First-principles data

When 2H ε-GaSe is calculated with DFT (r2SCAN), the ε_elec from r2SCAN is 6.86. Experiment gives it an electronic permittivity of 7.45 (in the basal plane, infrared channel spectra).
We ran G0W0 from r2SCAN on SrCa2AsN (Pnma) (start: r²SCAN) and found that its lowest direct Eg^QP (G0W0 from r2SCAN) is 1.72 eV and its offset of the smallest direct gap above the band gap in G0W0 starting from r2SCAN is 0.00 eV.
We ran hybrid DFT (HSE06) on Ba2RhH5 (barium rhodium hydride) (P4/nmm) and found that its calculated band gap is 0.86 eV.
We ran GW (G0W0 from r2SCAN) on (H3O)LiSO4 (R3) and found that its calculated band gap is 9.30 eV.
We ran r2SCAN+rVV10 on intermetallic HoBi (Fm-3m) and found that its volumetric mass density is 10.19 g/cm3, its energy above the convex hull of competing phases is -274 meV per atom and its density of states at the Fermi energy is 0.12 per eV per atom.
When intermetallic YNiGa (P-62m) is calculated with DFT (r2SCAN), the atomic volume is 17.7 Å^3/atom.
We ran r2SCAN+U on GaAsO4 (C2/m) and found that its ΔEf is -1.61 eV atom⁻¹. Experimentally, GaAsO4 (P3121) has a formation enthalpy of -240.6 kcal/mol (298 K).
We ran r2SCAN+U on Sr2LuWO6 (strontium lutetium tungsten oxide) (C2/m) and found that its maximum magnetic moment on an individual atom is 0.42 Bohr magnetons, its magnetization is 0.00 T and its energy of the lowest non-ferromagnetic order relative to the ferromagnetic state is -16 meV per magnetic atom.
When VN (vanadium nitride) (P6_3/mmc) is calculated with DFT (r2SCAN), the ΔEf is -1.31 eV atom⁻¹. Experiment gives VN (Fm-3m) a formation enthalpy of -1.126 eV/atom (298 K).
When KBeP (potassium beryllium phosphide) (P6_3/mmc) is calculated with DFT (r2SCAN), the modulus of elasticity in shear is 38 GPa and the Young's modulus is 91 GPa.
When Li5Fe3O8 (lithium iron oxide) (Cmm2) is calculated with r2SCAN+U (remark: the magnetic order is undecided), the maximum magnetic moment on an individual atom is 3.71 Bohr magnetons, the magnetization is 0.00 T and the energy of the lowest non-ferromagnetic order relative to the ferromagnetic state is -178 meV per magnetic atom.
We ran hybrid DFT (HSE06) on RbClO4 (C2/m) and found that its calculated direct band gap is 7.72 eV.
When Ba2ZrReO6 (barium zirconium rhenium oxide) (I4/mcm) is calculated with DFT (r2SCAN), the ΔEf is -2.95 eV atom⁻¹.
We ran hybrid DFT (HSE06) on AgZnF3 (silver zinc fluoride) (Pm-3m) and found that its atomic volume is 13.1 Å^3/atom. When AgZnF3 (Pm-3m) is measured, the volume is 11.77 Å³/atom (diffraction).
When cubic Li3N is calculated with hybrid DFT (HSE06), the calculated direct band gap is 5.87 eV, the volumetric mass density is 1.92 g/cm3 and the energy above the convex hull of competing phases is 138 meV per atom. In experiments on Li3N (hexagonal, P6/mmm), the density is 1.27 g/cm³ (298 K).
We ran r2SCAN+rVV10 on Mo3TeS3 (R-3) and found that its net spin moment is 0.00 μB/atom.